Q: What does HSE give for the hafnium titanium iron antimonide HfTiFe3Sb2 (R3m)?
A: The computed band gap is 1.73 eV.

Task: estimate the HSE result for X2-Y2SiO5 (C2/c) (+0.5% biaxial strain in the (010) plane).
Answer: computed band gap 6.49 eV
Experimentally, unstrained Y2SiO5 (C2/c) has an optical gap of 6.69 eV (8 K).